Calculated properties

When Al2SrTe4 (I422) is calculated with CAM-B3LYP, the calculated largest eigenvalue gap in the neighborhood of the Fermi level is 4.678 eV and the calculated HOMO-LUMO energy gap ΔE_HL is 4.678 eV.
When Mg4Al2Ta2SeN7 (P1) (far pair) is calculated with DFT-HSE06, the calculated largest eigenvalue gap in the neighborhood of the Fermi level is 2.741 eV and the calculated HOMO-LUMO energy gap ΔE_HL is 1.085 eV.
When CaO4Sb2 (C2/m) is calculated with PBEsol+D3(BJ), the calculated largest eigenvalue gap in the neighborhood of the Fermi level is 2.540 eV and the calculated HOMO-LUMO energy gap ΔE_HL is 2.540 eV.
When the point defect Ac_i^{0} in AcCuO6Te (P312) (27-atom cell) is calculated with HISS, the calculated largest eigenvalue gap in the neighborhood of the Fermi level is 4.791 eV, the calculated HOMO-LUMO energy gap ΔE_HL is 4.791 eV, the total spin magnetic moment of the cell is 3 μB and the maximum spin magnetic moment on a single atom is 0.784 μB.
We ran HSE12s on the point defect C_i^{0} in B2C2Mg (Pnnm) (60-atom cell) and found that its calculated largest eigenvalue gap in the neighborhood of the Fermi level is 0.776 eV, its calculated HOMO-LUMO energy gap ΔE_HL is 0.563 eV, its total spin magnetic moment of the cell is 2 μB and its maximum spin magnetic moment on a single atom is 0.303 μB.
When 24R-silicon carbide (R3m) is calculated with sX-LDA, the calculated largest eigenvalue gap in the neighborhood of the Fermi level is 2.271 eV and the calculated HOMO-LUMO energy gap ΔE_HL is 2.271 eV. In the lab, it shows a band gap of 2.73 eV (24-layer polytype, optical).
When a B atom occupying a Zn lattice site in Rb$_{2}$ZnPo$_{2}$ (#72) (1 out of 6) is calculated with DD-r²SCANH, the calculated largest eigenvalue gap in the neighborhood of the Fermi level is 1.548 eV, the calculated HOMO-LUMO energy gap ΔE_HL is 0.672 eV, the total spin magnetic moment of the cell is 1 μB and the maximum spin magnetic moment on a single atom is 0.225 μB.
We ran HSE06+D3(BJ) on the point defect Si_Bi in kawazulite (Bi2SeTe2) (1 in 14) (remark: doubtful) and found that its calculated largest eigenvalue gap in the neighborhood of the Fermi level is 0.710 eV. Measurements on Bi2SeTe2 (R-3m) find a band gap of 0.3 eV (n-type).
When ordered In0.5Al0.5BN2 (Pmm2) is calculated with DFT-r2SCAN, the calculated largest eigenvalue gap in the neighborhood of the Fermi level is 2.615 eV and the calculated HOMO-LUMO energy gap ΔE_HL is 2.615 eV.
When the point defect Pb_Sr in SrWO4 (strontium tungstate) (C2/c) (1 in 4) is calculated with AM05, the calculated largest eigenvalue gap in the neighborhood of the Fermi level is 4.064 eV and the calculated HOMO-LUMO energy gap ΔE_HL is 4.064 eV.
When the point defect Ni_Al in Sr2AlNbO6 (strontium aluminum niobate) (Fm-3m) (1 in 4) is calculated with DFT-HSE06 (remark: doubtful), the calculated largest eigenvalue gap in the neighborhood of the Fermi level is 2.474 eV.
We ran DFT-HSE06 on the point defect v_S^{0} (site 1 of 2) in MgS (magnesium sulfide) (Pmmn) (72-atom cell) and found that its calculated largest eigenvalue gap in the neighborhood of the Fermi level is 3.001 eV and its calculated HOMO-LUMO energy gap ΔE_HL is 3.001 eV.
We ran WC on AlHfNbO6 (P4_2nm) and found that its calculated largest eigenvalue gap in the neighborhood of the Fermi level is 2.464 eV and its calculated HOMO-LUMO energy gap ΔE_HL is 2.464 eV.
When the point defect Se_O (next to 1 Si) in HfO8SiTi2 (P2) (1 in 16) is calculated with RS-DDH, the calculated largest eigenvalue gap in the neighborhood of the Fermi level is 3.395 eV and the calculated HOMO-LUMO energy gap ΔE_HL is 3.395 eV.
When the point defect Sb_P (next to 1 Al and 3 Ga) in ordered Ga0.75Al0.25P (I2_12_12_1) (1 in 16) is calculated with optB88-vdW, the calculated largest eigenvalue gap in the neighborhood of the Fermi level is 1.414 eV and the calculated HOMO-LUMO energy gap ΔE_HL is 1.414 eV.
When LiNbO3-type lithium tantalate is calculated with DFT-HSE06, the calculated largest eigenvalue gap in the neighborhood of the Fermi level is 5.370 eV and the calculated HOMO-LUMO energy gap ΔE_HL is 5.370 eV. In experiments on it, the band gap is 4.71 eV (UV absorption edge).
When the point defect v_As^{0} (next to 4 Al) in ordered Ga0.25Al0.75P0.25As0.75 (Pmm2) (32-atom cell) is calculated with DFT-PBEsol (remark: doubtful: the moment doesn't fit the electron count, so bands are partly filled on this k-mesh), the calculated largest eigenvalue gap in the neighborhood of the Fermi level is 0.772 eV and the calculated HOMO-LUMO energy gap ΔE_HL is 0.000 eV.
When the point defect Sr_K (site 1 of 2) in GeK2Se3 (P-1) (1 in 12) is calculated with DFT-HSE06 (remark: doubtful: the k-mesh, or the interpolation on it, may be too coarse), the calculated largest eigenvalue gap in the neighborhood of the Fermi level is 2.287 eV.
We ran DD-r²SCANH on Zr substituting for Bi in AgP2BiS6 (P-1) (1 in 4) (remark: doubtful) and found that its calculated largest eigenvalue gap in the neighborhood of the Fermi level is 1.180 eV. In experiments on undoped AgP2BiS6 (P-1), the band gap is 1.7 eV (powder, 295 K, diffuse reflectance).
When ordered PbS0.25Se0.75 (P-1) is calculated with PBEsol0, the calculated largest eigenvalue gap in the neighborhood of the Fermi level is 1.263 eV and the calculated HOMO-LUMO energy gap ΔE_HL is 1.263 eV.
When the point defect Mg_Ca in cotunnite-type calcium fluoride (1 in 8) is calculated with SOGGA, the calculated largest eigenvalue gap in the neighborhood of the Fermi level is 6.968 eV and the calculated HOMO-LUMO energy gap ΔE_HL is 6.968 eV. In experiments on undoped CaF2 (fluorite, Fm-3m), the band gap is 12.0 eV.
We ran GW (G₀W₀@r²SCAN) on chalcopyrite-type zinc tin phosphide and found that its calculated largest eigenvalue gap in the neighborhood of the Fermi level is 1.497 eV and its calculated HOMO-LUMO energy gap ΔE_HL is 1.497 eV. In experiments on it, the band gap is 1.45 eV (298 K).
We ran DD-RSH-CAM on the point defect Ag_Zn in B2BaO6Zn2 (P-1) (1 in 6) (remark: doubtful) and found that its calculated largest eigenvalue gap in the neighborhood of the Fermi level is 3.824 eV.
When AsGa6Sb5 (C2) is calculated with DFT-r2SCAN, the calculated largest eigenvalue gap in the neighborhood of the Fermi level is 0.378 eV and the calculated HOMO-LUMO energy gap ΔE_HL is 0.378 eV.
We ran DFT-HSE06 on SrZrN2 (R-3m) and found that its calculated largest eigenvalue gap in the neighborhood of the Fermi level is 1.167 eV and its calculated HOMO-LUMO energy gap ΔE_HL is 1.167 eV.
We ran r²SCAN+D3(BJ) on HgGeF6 (R-3) and found that its calculated largest eigenvalue gap in the neighborhood of the Fermi level is 3.446 eV and its calculated HOMO-LUMO energy gap ΔE_HL is 3.446 eV.
When Cr substituting for Ta in Zn3Ta2O8 (C2/c) (1 in 4) is calculated with DD-RSH-CAM, the calculated largest eigenvalue gap in the neighborhood of the Fermi level is 3.531 eV, the calculated HOMO-LUMO energy gap ΔE_HL is 3.531 eV, the total spin magnetic moment of the cell is 1 μB and the maximum spin magnetic moment on a single atom is 1.609 μB. Measurements on undoped Zn3Ta2O8 (C2/c) find a band gap of 4.5 eV (powder, UV-Vis diffuse reflectance).
We ran DFT-HSE06 on the point defect S_Br (site 1 of 3) in NaGaBr4 (sodium tetrabromogallate) (Pnma) (1 in 16) and found that its calculated largest eigenvalue gap in the neighborhood of the Fermi level is 2.277 eV, its calculated HOMO-LUMO energy gap ΔE_HL is 2.063 eV, its total spin magnetic moment of the cell is 1 μB and its maximum spin magnetic moment on a single atom is 0.604 μB.
We ran DFT-HSE06 on ordered Ga0.75Al0.25BN2 (Cm) and found that its calculated largest eigenvalue gap in the neighborhood of the Fermi level is 3.534 eV and its calculated HOMO-LUMO energy gap ΔE_HL is 3.534 eV.
When the point defect Al_In (site 2 of 2) in ε-indium monoselenide (P-6m2) (1 in 16) is calculated with HSE06+D3(BJ), the calculated largest eigenvalue gap in the neighborhood of the Fermi level is 1.239 eV and the calculated HOMO-LUMO energy gap ΔE_HL is 1.239 eV. Experiment gives undoped InSe (P-6m2) a band gap of 1.31 eV (4 K, near-band-edge photoluminescence peak).
We ran HISS on the point defect As_P (3-fold site) in LaMg2P3Zn (P6_3/mmc) (1 in 18) and found that its calculated largest eigenvalue gap in the neighborhood of the Fermi level is 1.341 eV and its calculated HOMO-LUMO energy gap ΔE_HL is 1.341 eV.
When AlO6ScZn3 (R3m) is calculated with DFT-PBEsol, the calculated largest eigenvalue gap in the neighborhood of the Fermi level is 2.030 eV and the calculated HOMO-LUMO energy gap ΔE_HL is 2.030 eV.